Relaxed structures from a DFT study of interstitial Cl in TiO2 (P42/mnm)

They can include metastable forms and reference structures, such as a clean host or a free molecule. Learned potentials proposed many of the starting structures, and made any amorphous part.

A periodic cell (ClO52Ti26, charge +5), relaxed in r2SCAN with forces of up to 0.11 eV/Å left:
79
Lattice="9.1927 0 -2.9531 0 4.5963 -8.8593 4.5963 9.1927 0" pbc="T T T"
Ti 6.734 6.927 -10.35
O 10.03 8.133 -10.36
O 8.281 10.046 -10.37
O 10.106 12.87 -10.387
O 8.101 5.372 -10.324
Ti 11.334 11.325 -10.343
O 10.369 6.118 -9.109
Ti 4.621 9.412 -8.954
Ti 8.975 4.404 -8.924
Ti 4.665 4.451 -8.907
O 7.793 7.749 -8.916
O 3.412 7.756 -8.911
O 10.527 10.518 -8.866
O 6.005 10.652 -8.887
O 7.853 12.324 -8.888
O 12.347 12.257 -8.887
O 5.775 6.127 -8.753
Ti 9.034 9.28 -8.762
O 1.176 6.119 -8.645
O 0.869 3.708 -7.412
O 5.564 3.668 -7.404
O 3.645 5.269 -7.406
O 8.268 5.417 -7.42
Cl 1.583 6.839 -7.399
Ti 7.123 6.872 -7.407
Ti 4.243 6.998 -7.392
O 10.093 8.288 -7.433
O 5.534 8.382 -7.406
O 3.661 10.085 -7.406
Ti 6.859 11.592 -7.426
O 8.231 10.06 -7.348
O 12.874 10.079 -7.332
Ti 11.48 11.441 -7.315
O 5.786 6.143 -6.058
Ti 9.296 4.499 -5.982
O 10.585 5.998 -5.993
O 3.24 3.141 -5.919
O 7.82 3.134 -5.92
Ti 4.634 4.441 -5.89
O 7.821 7.745 -5.91
O 3.418 7.764 -5.882
Ti 9.255 9.145 -5.894
O 10.558 10.574 -5.887
O 5.983 10.656 -5.934
Ti 4.576 9.414 -5.85
Ti 2.325 2.256 -4.475
O 0.924 3.707 -4.512
O 8.196 5.447 -4.542
O 3.652 5.458 -4.495
Ti 6.775 6.965 -4.497
O 8.258 10.06 -4.459
Ti 6.922 2.262 -4.416
O 5.546 3.727 -4.423
O 10.101 3.702 -4.425
Ti 11.35 6.829 -4.447
Ti 2.427 7.009 -4.357
O 10.077 8.271 -4.426
O 5.547 8.388 -4.424
O 12.87 10.06 -4.415
Ti 8.969 4.652 -3.124
O 5.919 1.416 -2.974
O 3.234 3.199 -2.975
Ti 4.617 4.692 -3.012
O 10.508 5.916 -2.983
O 5.961 6.05 -2.984
O 12.321 7.679 -2.977
O 7.791 7.767 -3.011
Ti 9.124 9.23 -2.962
O 1.418 1.452 -2.923
O 7.765 3.152 -2.935
O 3.215 7.784 -2.945
Ti 13.522 9.036 -2.941
Ti 4.731 9.237 -2.881
Ti 2.44 2.408 -1.557
O 3.637 0.849 -1.462
O 5.517 3.78 -1.519
O 3.647 5.504 -1.533
Ti 6.941 6.935 -1.543
O 5.521 8.336 -1.423

A periodic cell (ClO52Ti26, charge +4, atomic moments summing to 0.9 μB), relaxed in r2SCAN with forces of up to 0.24 eV/Å left:
79
Lattice="9.1927 0 -2.9531 0 4.5963 -8.8593 4.5963 9.1927 0" pbc="T T T"
Ti 6.769 6.961 -10.371
O 10.065 8.207 -10.431
O 8.273 10.061 -10.362
O 10.112 12.881 -10.386
O 8.207 5.435 -10.306
Ti 11.351 11.356 -10.348
Ti 4.675 4.459 -8.914
Ti 9.093 4.492 -8.894
O 1.181 6.144 -8.902
O 7.827 7.744 -8.9
O 3.416 7.761 -8.921
Ti 4.637 9.42 -8.942
O 10.537 10.542 -8.87
O 6.006 10.665 -8.875
O 7.855 12.323 -8.895
O 12.376 12.286 -8.886
O 5.779 6.121 -8.752
Ti 9.05 9.294 -8.762
O 10.463 5.864 -8.571
Cl 1.452 6.806 -7.556
O 5.556 3.677 -7.392
O 0.912 3.751 -7.42
O 3.627 5.26 -7.412
O 8.192 5.376 -7.377
Ti 7.114 6.862 -7.4
Ti 4.208 6.992 -7.425
O 10.099 8.319 -7.431
O 5.518 8.368 -7.399
O 3.657 10.08 -7.408
O 8.237 10.071 -7.356
Ti 11.521 11.507 -7.365
Ti 6.895 11.614 -7.418
O 12.871 10.081 -7.342
Ti 9.27 4.508 -5.951
O 5.778 6.139 -6.047
O 5.973 10.642 -5.954
O 7.811 3.131 -5.895
O 3.212 3.152 -5.894
Ti 4.614 4.441 -5.875
O 10.56 5.991 -5.943
O 7.821 7.748 -5.91
O 3.352 7.753 -5.932
Ti 9.284 9.172 -5.886
Ti 4.566 9.403 -5.859
O 10.56 10.59 -5.904
Ti 2.269 2.213 -4.454
O 3.708 5.475 -4.464
O 8.176 5.456 -4.528
Ti 2.325 6.911 -4.492
Ti 11.4 6.869 -4.505
Ti 6.775 6.957 -4.512
O 8.265 10.059 -4.458
Ti 6.909 2.243 -4.438
O 0.868 3.611 -4.434
O 5.54 3.716 -4.426
O 10.11 3.735 -4.423
O 10.091 8.289 -4.426
O 5.518 8.371 -4.441
O 12.841 10.038 -4.427
Ti 8.997 4.698 -3.111
O 3.23 3.198 -3.001
Ti 4.615 4.674 -3.008
O 5.967 6.046 -2.978
O 10.512 5.957 -2.981
O 12.34 7.697 -2.957
O 7.782 7.778 -3.011
Ti 9.121 9.231 -2.966
O 1.427 1.419 -2.906
O 5.942 1.412 -2.947
O 7.778 3.161 -2.945
O 3.206 7.772 -2.939
Ti 13.542 9.037 -2.946
Ti 4.608 9.137 -2.91
Ti 2.424 2.392 -1.59
Ti 6.924 6.944 -1.552
O 3.655 0.852 -1.462
O 5.541 3.787 -1.501
O 3.657 5.497 -1.523
O 5.507 8.331 -1.433

A periodic cell (ClO128Ti64, charge +3), relaxed in r2SCAN:
193
Lattice="-9.1927 -9.1927 0 9.1927 -9.1927 0 0 -9.1927 11.8124" pbc="T T T"
O -1.353 -15.195 -0.001
Ti 4.585 -9.191 0.006
O 5.999 -7.787 -0.001
O 3.185 -5.996 0.006
Ti 0.004 -4.578 0
Ti 4.575 -4.591 0.011
O 1.365 -3.183 0.008
O -1.405 -1.428 0.003
O -3.426 -7.668 0.111
Cl 1.354 -16.161 1.311
O 1.02 -14.619 1.347
Ti 2.279 -6.9 1.45
O -0.931 -17.544 1.494
Ti -2.324 -16.08 1.466
O -3.685 -14.688 1.472
O -5.502 -12.89 1.479
O -0.872 -12.921 1.469
O 3.677 -12.846 1.47
Ti -6.906 -11.486 1.476
Ti -2.268 -11.525 1.459
Ti 2.241 -11.457 1.47
Ti 6.886 -11.489 1.53
O -3.646 -10.12 1.477
O 0.885 -10.066 1.476
O 5.499 -10.087 1.48
O -8.258 -10.041 1.458
O -5.573 -8.523 1.475
O -0.953 -8.31 1.476
O 3.685 -8.293 1.472
Ti -2.143 -6.877 1.472
Ti -5.079 -6.77 1.457
O 0.87 -5.502 1.471
O -3.718 -5.433 1.474
O -0.936 -3.709 1.475
O -3.413 -7.671 2.837
O -3.21 -16.969 2.945
O -1.333 -15.217 2.934
O -7.818 -12.396 2.932
O -3.192 -12.4 2.949
O 1.375 -12.382 2.941
O -1.378 -10.624 2.949
Ti 4.585 -9.177 2.945
O 1.371 -7.789 2.943
O 3.189 -5.996 2.934
Ti 0.002 -4.586 2.945
Ti -0.007 -18.431 2.971
O 3.349 -15.207 2.965
Ti -4.596 -13.798 2.954
Ti 4.557 -13.581 3.038
O 5.98 -12.355 2.972
O -6 -10.634 2.984
O 3.182 -10.582 2.958
O 7.791 -10.626 2.966
Ti -4.591 -9.341 3.006
Ti -0.019 -9.196 2.977
O -1.422 -6.007 2.971
Ti -0.059 -13.716 3.053
O 1.351 -17.188 3.355
O 3.738 -17.512 4.443
Ti -2.249 -16.123 4.414
Ti 2.309 -16.13 4.428
O -3.685 -14.684 4.417
O 0.941 -14.666 4.405
O 5.49 -14.626 4.443
O -5.507 -12.905 4.419
O -0.911 -12.908 4.448
O 8.276 -12.885 4.425
Ti -2.316 -11.497 4.407
Ti 2.259 -11.425 4.434
O -3.66 -10.099 4.446
O 0.877 -10.067 4.434
O 5.494 -10.079 4.426
O -0.974 -8.303 4.405
O 3.684 -8.289 4.423
Ti -2.417 -6.869 4.434
Ti 2.294 -6.884 4.376
O 0.885 -5.49 4.415
O 0.826 -19.399 4.492
O -0.969 -17.543 4.465
O 3.649 -12.862 4.475
Ti -6.943 -11.539 4.465
Ti 6.91 -11.453 4.508
O -1.423 -19.783 5.947
O 3.181 -19.785 5.895
Ti -4.581 -18.381 5.884
Ti 0.041 -18.396 5.92
Ti 4.555 -18.378 5.946
O -3.223 -16.967 5.91
O 5.97 -16.975 5.915
O -5.999 -15.188 5.889
O -1.382 -15.202 5.903
O 7.76 -15.193 5.874
Ti -4.583 -13.797 5.862
Ti 9.14 -13.791 5.872
O -7.796 -12.424 5.931
O -3.191 -12.383 5.895
O 1.374 -12.377 5.91
O 5.974 -12.375 5.915
O -1.386 -10.592 5.89
O 3.179 -10.58 5.902
Ti -0.063 -9.151 5.909
O 1.371 -7.783 5.874
O 1.396 -16.992 5.961
O 3.214 -15.191 5.964
Ti 0.054 -13.833 5.962
Ti 4.573 -13.81 5.968
Ti -6.919 -16.105 7.287
Ti -2.275 -11.468 7.335
O -0.916 -22.095 7.374
Ti -2.325 -20.696 7.407
Ti 2.295 -20.673 7.391
O -3.722 -19.271 7.39
O 0.877 -19.278 7.407
O -5.529 -17.486 7.367
O -0.933 -17.481 7.39
O 3.693 -17.495 7.4
Ti -2.303 -16.091 7.36
Ti 2.313 -16.091 7.394
Ti 6.892 -16.073 7.391
O -8.304 -14.707 7.352
O -3.683 -14.664 7.363
O 0.9 -14.691 7.412
O 5.501 -14.67 7.405
O -5.485 -12.864 7.359
O -0.905 -12.905 7.373
O 3.677 -12.88 7.406
Ti 2.281 -11.482 7.369
O -3.684 -10.088 7.387
O 0.897 -10.058 7.373
O -0.903 -8.275 7.391
Ti 0.048 -23.009 8.79
O 1.386 -21.566 8.847
Ti -4.657 -18.359 8.82
O -5.956 -15.157 8.791
Ti -4.553 -13.735 8.781
O -3.19 -12.358 8.839
O -3.226 -21.574 8.875
O -1.414 -19.783 8.861
O 3.189 -19.765 8.857
Ti 4.615 -18.384 8.88
Ti -0.062 -18.334 8.856
O -3.255 -16.954 8.861
O 1.372 -16.979 8.879
O 5.987 -16.972 8.856
O -7.777 -16.941 8.873
O -1.425 -15.194 8.882
O 3.197 -15.192 8.881
O 7.811 -15.196 8.861
Ti -0.038 -13.786 8.885
Ti 4.578 -13.79 8.894
O 1.364 -12.373 8.861
O -1.368 -10.592 8.851
O 3.182 -10.59 8.865
Ti 0.046 -9.167 8.863
Ti -6.766 -15.991 10.198
O 0.955 -23.81 10.323
O -0.932 -22.079 10.268
O 3.67 -22.037 10.281
Ti -2.322 -20.665 10.321
Ti 2.254 -20.621 10.321
O -3.676 -19.263 10.309
O 0.876 -19.256 10.329
O 5.51 -19.278 10.34
O 3.695 -17.485 10.341
O 8.257 -17.516 10.323
Ti 2.286 -16.092 10.328
Ti 6.894 -16.075 10.332
Ti -2.401 -16.036 10.312
O 0.887 -14.675 10.342
O 5.498 -14.684 10.346
O -3.673 -14.597 10.31
O -0.923 -12.886 10.342
O 3.671 -12.898 10.347
Ti -2.292 -11.47 10.266
Ti 2.269 -11.502 10.311
O -5.545 -17.51 10.351
O -0.98 -17.493 10.365
O 0.924 -10.043 10.364
O 1.222 -25.997 11.699
Ti -0.088 -22.875 11.679
Ti 4.592 -22.744 11.724
O -5.8 -15.192 11.743
O -3.201 -21.587 11.804
O 1.358 -21.535 11.799
O 6 -21.535 11.804
O -5.971 -19.843 11.8
O -1.381 -19.814 11.805
O 3.191 -19.774 11.803
Ti -4.569 -18.527 11.777
Ti 9.044 -18.486 11.801
Ti -0.017 -18.387 11.782
O 1.37 -16.984 11.811
O -1.419 -15.195 11.793

A periodic cell (ClO128Ti64, charge +5), relaxed in r2SCAN with forces of up to 0.10 eV/Å left:
193
Lattice="-9.1927 -9.1927 0 9.1927 -9.1927 0 0 -9.1927 11.8124" pbc="T T T"
O -1.391 -15.182 0.008
O -3.188 -12.399 0.002
O 1.38 -12.401 0.005
O -1.368 -10.632 -0.001
Ti 9.025 -9.309 0.014
Ti 4.573 -9.198 0.013
O 1.375 -7.788 0.003
O 3.19 -5.996 0.015
Ti 0.013 -4.572 0.005
Ti 4.58 -4.587 0.011
O 1.37 -3.18 0.006
O -1.419 -1.435 0.009
O -3.404 -7.65 0.133
O 1.24 -16.845 0.236
O -0.98 -17.538 1.481
Ti -2.353 -16.083 1.481
Cl 1.653 -16.128 1.481
O 0.896 -14.839 1.481
O -3.706 -14.685 1.478
O -5.512 -12.892 1.48
O -0.841 -12.943 1.48
O 3.685 -12.862 1.479
Ti -6.917 -11.496 1.476
Ti -2.241 -11.526 1.478
Ti 2.227 -11.481 1.48
Ti 6.823 -11.55 1.48
O -8.296 -10.068 1.479
O -3.629 -10.119 1.478
O 0.893 -10.078 1.48
O 5.495 -10.095 1.481
O -5.547 -8.506 1.479
O -0.93 -8.322 1.48
O 3.681 -8.297 1.481
Ti -2.067 -6.866 1.481
Ti 2.276 -6.907 1.479
Ti -4.899 -6.782 1.483
O 0.88 -5.492 1.479
O -3.641 -5.389 1.478
O -0.941 -3.706 1.479
O 1.238 -16.845 2.725
O -3.406 -7.647 2.826
Ti -0.153 -18.518 2.94
O -1.39 -15.182 2.949
O 3.189 -5.996 2.944
O -3.215 -16.975 2.963
O 3.427 -15.217 2.985
Ti -4.604 -13.791 2.953
O -7.822 -12.375 2.951
O -3.188 -12.398 2.955
O 1.379 -12.4 2.955
O 5.986 -12.342 2.987
O -5.97 -10.645 2.959
O -1.368 -10.632 2.959
O 3.187 -10.594 2.965
O 7.775 -10.63 2.953
Ti -4.583 -9.35 2.994
Ti -0.008 -9.205 2.993
Ti 4.579 -9.188 2.952
O 1.375 -7.788 2.955
O -1.386 -6.008 2.989
Ti 0.016 -4.569 2.951
Ti -0.089 -13.704 3.099
Ti 4.56 -13.562 3.051
O 0.93 -19.231 4.389
O -0.886 -17.479 4.408
O 3.648 -17.516 4.395
Ti -2.262 -16.091 4.421
O -3.697 -14.678 4.426
O 0.95 -14.681 4.4
O -5.511 -12.893 4.424
O 8.271 -12.881 4.428
Ti -2.335 -11.486 4.418
Ti 2.266 -11.419 4.443
O 0.884 -10.068 4.447
O 5.503 -10.084 4.434
O -0.966 -8.306 4.411
O 3.687 -8.292 4.433
Ti 2.301 -6.881 4.393
O 0.898 -5.478 4.427
O 5.523 -14.597 4.457
O -0.914 -12.894 4.486
O 3.664 -12.857 4.492
Ti -6.904 -11.514 4.464
Ti 6.907 -11.456 4.525
O -3.659 -10.07 4.454
Ti -2.397 -6.844 4.453
Ti 2.435 -15.987 4.559
O 1.371 -21.563 5.905
O -1.373 -19.766 5.918
Ti -4.571 -18.377 5.888
Ti 0.074 -18.372 5.893
Ti 4.551 -18.355 5.947
O -3.2 -16.977 5.909
O 5.951 -16.958 5.906
O 1.427 -16.944 5.875
O -5.995 -15.191 5.904
O -1.382 -15.192 5.908
O 3.24 -15.174 5.94
O 7.773 -15.191 5.888
Ti -4.586 -13.793 5.872
Ti 9.155 -13.782 5.869
O -3.199 -12.372 5.903
O 1.383 -12.381 5.92
O 5.999 -12.351 5.936
O -5.999 -10.589 5.899
O -1.388 -10.585 5.895
O 3.187 -10.578 5.912
Ti -0.065 -9.143 5.922
O 1.376 -7.781 5.89
Ti 0.056 -13.816 5.992
Ti 4.657 -13.735 5.987
Ti -6.91 -16.115 7.294
Ti -2.273 -11.45 7.331
O -0.902 -22.092 7.391
Ti -2.279 -20.656 7.444
Ti 2.293 -20.674 7.398
O -3.697 -19.266 7.399
O 0.903 -19.245 7.383
O -5.515 -17.483 7.376
O -0.898 -17.465 7.369
O 3.674 -17.486 7.395
Ti -2.29 -16.088 7.363
Ti 6.903 -16.085 7.408
O -8.285 -14.697 7.357
O -3.683 -14.665 7.366
O 0.907 -14.697 7.416
O 5.506 -14.665 7.407
O -5.5 -12.875 7.366
O -0.901 -12.897 7.382
O 3.691 -12.875 7.406
Ti 2.283 -11.474 7.374
O -3.698 -10.073 7.372
O 0.902 -10.051 7.39
O -0.899 -8.27 7.402
Ti 2.27 -16.125 7.475
Ti 0.051 -23.021 8.783
Ti -4.644 -18.358 8.825
O -5.949 -15.171 8.833
Ti -4.532 -13.728 8.784
O -3.191 -12.348 8.835
O -3.202 -21.567 8.869
O 1.384 -21.576 8.852
O -1.388 -19.781 8.874
O 3.187 -19.773 8.863
Ti 4.608 -18.386 8.885
Ti -0.068 -18.337 8.853
O -3.24 -16.956 8.866
O 1.374 -16.975 8.886
O 5.99 -16.978 8.862
O -7.762 -16.941 8.897
O -1.418 -15.193 8.886
O 3.194 -15.194 8.865
O 7.809 -15.193 8.864
Ti -0.037 -13.783 8.904
Ti 4.584 -13.789 8.894
O 1.37 -12.367 8.867
O -1.373 -10.57 8.852
O 3.193 -10.585 8.872
Ti 0.079 -9.153 8.885
Ti -6.747 -15.983 10.218
Ti -2.281 -11.448 10.245
O -0.914 -22.088 10.288
O 3.667 -22.05 10.281
Ti 2.253 -20.63 10.333
O -3.658 -19.262 10.316
O 0.884 -19.262 10.325
O 5.502 -19.276 10.338
O 3.687 -17.485 10.341
Ti 6.892 -16.082 10.349
Ti -2.394 -16.04 10.317
O 0.9 -14.669 10.345
O 5.492 -14.68 10.345
O -3.666 -14.596 10.315
O -0.921 -12.879 10.344
O 3.677 -12.892 10.347
Ti 2.279 -11.499 10.309
O 0.95 -23.874 10.373
Ti -2.331 -20.678 10.352
O -5.542 -17.513 10.374
O -0.967 -17.5 10.361
O 8.303 -17.479 10.362
Ti 2.309 -16.075 10.38
O 0.928 -10.033 10.384
Ti -0.1 -22.91 11.675
Ti 4.574 -22.759 11.718
O 5.988 -21.532 11.785
O -5.969 -19.836 11.811
O 3.186 -19.787 11.807
Ti -4.572 -18.539 11.78
Ti -0.001 -18.399 11.782
O 5.979 -16.977 11.809
O -5.766 -15.218 11.787
O -1.386 -15.199 11.784

A periodic cell (ClO128Ti64, charge +4, atomic moments summing to 0.9 μB), relaxed in r2SCAN:
193
Lattice="-9.1927 -9.1927 0 9.1927 -9.1927 0 0 -9.1927 11.8124" pbc="T T T"
O 1.373 -12.383 0.004
O -1.373 -10.627 -0.001
O 7.778 -10.608 0.017
Ti 4.58 -9.195 0.014
O 1.372 -7.79 0
O 6.004 -7.793 0.011
O 3.187 -5.995 0.011
Ti 0.01 -4.573 0.006
Ti 4.576 -4.59 0.011
O 1.369 -3.179 0.012
O -3.42 -7.657 0.132
Cl 1.515 -16.179 1.341
O 0.922 -14.779 1.416
O -0.882 -17.482 1.493
Ti -2.328 -16.069 1.474
O -3.689 -14.684 1.478
O -5.505 -12.889 1.482
O -0.852 -12.939 1.476
O 3.681 -12.858 1.478
Ti -6.906 -11.495 1.477
Ti -2.255 -11.528 1.467
Ti 2.236 -11.467 1.48
Ti 6.87 -11.504 1.526
O -3.639 -10.119 1.482
O 0.891 -10.074 1.479
O 5.493 -10.092 1.484
O -8.269 -10.047 1.468
O -5.566 -8.513 1.477
O -0.941 -8.317 1.48
O 3.683 -8.294 1.477
Ti -2.099 -6.871 1.48
Ti 2.278 -6.902 1.458
Ti -4.971 -6.779 1.46
O 0.875 -5.496 1.477
O -3.672 -5.406 1.483
O -0.938 -3.704 1.481
O -3.412 -7.657 2.831
O -3.203 -16.976 2.945
O -7.818 -12.384 2.943
O 1.375 -12.393 2.948
Ti 4.585 -9.178 2.95
O 1.373 -7.788 2.949
O 3.191 -5.994 2.937
Ti -0.042 -18.445 2.963
O -1.361 -15.196 2.96
O 3.367 -15.229 2.954
Ti -4.596 -13.797 2.958
Ti 4.563 -13.57 3.044
O -3.187 -12.4 2.955
O 5.979 -12.346 2.985
O -5.988 -10.635 2.979
O -1.371 -10.63 2.954
O 3.185 -10.589 2.965
O 7.784 -10.61 2.959
Ti -4.595 -9.343 3.005
Ti -0.011 -9.201 2.986
O -1.403 -6.007 2.986
Ti 0.01 -4.577 2.95
Ti -0.084 -13.701 3.093
O 1.304 -17.087 3.26
O 3.708 -17.512 4.434
Ti -2.253 -16.118 4.421
O -3.693 -14.683 4.425
O 0.948 -14.647 4.417
O 5.494 -14.622 4.446
O -5.507 -12.898 4.424
O 8.276 -12.878 4.425
Ti -2.329 -11.485 4.413
Ti 2.263 -11.425 4.441
O 0.881 -10.068 4.442
O 5.5 -10.076 4.434
O -0.971 -8.306 4.408
O 3.687 -8.287 4.427
Ti -2.413 -6.864 4.443
Ti 2.299 -6.88 4.378
O 0.892 -5.482 4.422
O 0.87 -19.33 4.46
O -0.965 -17.538 4.467
Ti 2.355 -16.069 4.461
O -0.916 -12.895 4.479
O 3.65 -12.866 4.481
Ti -6.922 -11.534 4.469
Ti 6.914 -11.443 4.518
O -3.66 -10.084 4.45
O 1.385 -21.593 5.925
O -1.399 -19.784 5.945
O 3.189 -19.784 5.901
Ti -4.577 -18.379 5.888
Ti 0.052 -18.381 5.916
O -3.222 -16.964 5.921
O 1.407 -16.972 5.923
O 5.965 -16.971 5.916
O -5.996 -15.188 5.896
O -1.379 -15.199 5.909
O 7.761 -15.189 5.879
Ti -4.582 -13.796 5.871
Ti 9.143 -13.786 5.869
O -3.194 -12.374 5.902
O 1.377 -12.372 5.923
O 5.981 -12.368 5.92
O -1.388 -10.585 5.896
O 3.184 -10.579 5.906
Ti -0.063 -9.149 5.915
O 1.374 -7.782 5.877
Ti 4.554 -18.369 5.952
O 3.214 -15.185 5.951
Ti 0.058 -13.825 5.985
Ti 4.598 -13.786 5.977
Ti -6.917 -16.113 7.283
Ti -2.273 -11.459 7.336
O -0.91 -22.098 7.385
Ti -2.31 -20.685 7.421
Ti 2.293 -20.671 7.398
O -3.711 -19.269 7.396
O 0.889 -19.266 7.404
O -5.526 -17.486 7.374
O -0.92 -17.474 7.389
O 3.685 -17.491 7.401
Ti -2.296 -16.086 7.362
Ti 2.303 -16.099 7.416
Ti 6.896 -16.072 7.399
O -8.296 -14.705 7.351
O -3.677 -14.657 7.368
O 0.903 -14.692 7.423
O 5.501 -14.669 7.406
O -5.488 -12.865 7.366
O -0.904 -12.898 7.386
O 3.683 -12.878 7.408
Ti 2.282 -11.475 7.374
O -3.689 -10.082 7.387
O 0.902 -10.05 7.384
O -0.897 -8.268 7.398
Ti 0.054 -23.018 8.783
Ti -4.647 -18.354 8.822
O -5.946 -15.158 8.798
Ti -4.54 -13.725 8.786
O -3.187 -12.348 8.845
O -3.217 -21.573 8.877
O 1.388 -21.573 8.852
O -1.404 -19.783 8.866
O 3.189 -19.769 8.867
Ti 4.612 -18.384 8.887
Ti -0.06 -18.335 8.857
O -3.248 -16.952 8.867
O 1.376 -16.977 8.879
O 5.989 -16.974 8.86
O -7.767 -16.934 8.885
O -1.421 -15.19 8.89
O 3.196 -15.191 8.875
O 7.811 -15.194 8.866
Ti -0.034 -13.778 8.899
Ti 4.578 -13.788 8.896
O 1.368 -12.367 8.868
O -1.367 -10.577 8.857
O 3.19 -10.586 8.874
Ti 0.054 -9.156 8.872
Ti -6.744 -15.981 10.191
O 0.958 -23.833 10.346
O -0.921 -22.079 10.274
O 3.671 -22.043 10.286
Ti -2.325 -20.665 10.332
Ti 2.255 -20.628 10.33
O -3.666 -19.259 10.315
O 0.879 -19.265 10.332
O 5.508 -19.275 10.343
O 3.695 -17.483 10.347
O 8.281 -17.496 10.342
Ti 2.294 -16.086 10.343
Ti 6.889 -16.079 10.34
Ti -2.392 -16.032 10.312
O 0.894 -14.67 10.348
O 5.491 -14.686 10.348
O -3.667 -14.594 10.317
O -0.92 -12.876 10.35
O 3.675 -12.894 10.35
Ti -2.287 -11.458 10.264
Ti 2.278 -11.495 10.313
O -5.539 -17.506 10.362
O -0.975 -17.497 10.368
O 0.928 -10.036 10.375
Ti -0.098 -22.885 11.668
Ti 4.595 -22.741 11.726
O 1.243 -26.005 11.789
O -1.378 -24.372 11.808
O -3.192 -21.59 11.809
O 5.999 -21.526 11.802
O -5.967 -19.838 11.806
O 3.189 -19.782 11.808
Ti -4.565 -18.533 11.782
Ti 9.043 -18.497 11.81
Ti -0.008 -18.393 11.783
O -5.773 -15.204 11.766
O -1.401 -15.196 11.792

A periodic cell (ClO52Ti26, charge +5), relaxed in r2SCAN with forces of up to 0.14 eV/Å left:
79
Lattice="9.1927 0 -2.9531 0 4.5963 -8.8593 4.5963 9.1927 0" pbc="T T T"
Ti 6.867 7.076 -10.374
O 10.056 8.447 -10.35
Ti 11.487 11.267 -10.406
O 10.281 12.919 -10.351
O 8.226 10.14 -10.318
O 8.077 5.349 -10.214
Ti 6.487 4.497 -8.88
Ti 9.433 4.585 -8.867
O 10.55 6.067 -8.9
O 5.918 6.229 -8.864
O 3.175 7.825 -8.872
O 7.851 7.827 -8.877
Ti 4.593 9.16 -8.876
O 12.427 12.322 -8.86
O 8.049 12.418 -8.851
Cl 2.946 4.647 -8.85
O 1.187 6.219 -8.836
Ti 9.159 9.269 -8.825
O 5.992 10.644 -8.849
O 10.583 10.598 -8.847
O 3.537 5.349 -7.639
O 8.09 5.382 -7.519
O 0.951 3.737 -7.435
O 5.702 3.744 -7.379
Ti 6.925 7.045 -7.39
Ti 2.112 7.137 -7.409
O 10.106 8.347 -7.385
O 5.547 8.379 -7.388
O 12.898 10.027 -7.359
O 3.71 10.056 -7.373
O 8.258 10.099 -7.347
Ti 11.55 11.302 -7.319
Ti 6.773 11.339 -7.248
Ti 9.031 4.575 -5.994
O 10.528 6.043 -5.961
O 5.921 6.064 -5.955
O 7.823 3.132 -5.883
O 3.209 3.166 -5.924
Ti 4.701 4.489 -5.895
O 3.229 7.762 -5.944
O 7.825 7.797 -5.895
Ti 4.565 9.102 -5.875
Ti 9.213 9.186 -5.916
O 10.55 10.592 -5.876
O 5.958 10.599 -5.822
O 5.495 3.71 -4.457
O 10.024 3.837 -4.464
O 3.671 5.456 -4.507
O 8.201 5.518 -4.476
Ti 11.477 6.847 -4.522
Ti 6.844 6.911 -4.503
Ti 6.861 2.23 -4.381
Ti 2.42 2.259 -4.372
O 0.923 3.749 -4.398
Ti 2.309 6.905 -4.422
O 5.516 8.313 -4.406
O 10.102 8.3 -4.399
O 12.821 10.033 -4.428
O 8.303 10.065 -4.363
O 7.811 3.205 -2.985
Ti 4.457 4.628 -2.988
Ti 9.039 4.741 -2.984
O 5.92 6.012 -3.007
O 10.524 6.003 -2.998
O 12.405 7.713 -2.971
O 3.218 7.758 -2.965
Ti 9.237 9.043 -2.965
O 1.374 1.434 -2.915
O 5.932 1.451 -2.907
O 3.214 3.171 -2.9
O 7.794 7.782 -2.914
Ti 4.685 9.187 -2.893
Ti 13.549 9.153 -2.906
Ti 6.735 6.788 -1.587
Ti 2.049 2.504 -1.456
O 5.518 3.798 -1.512
O 3.66 5.483 -1.486
O 5.523 8.329 -1.408
O 3.538 0.751 -1.2
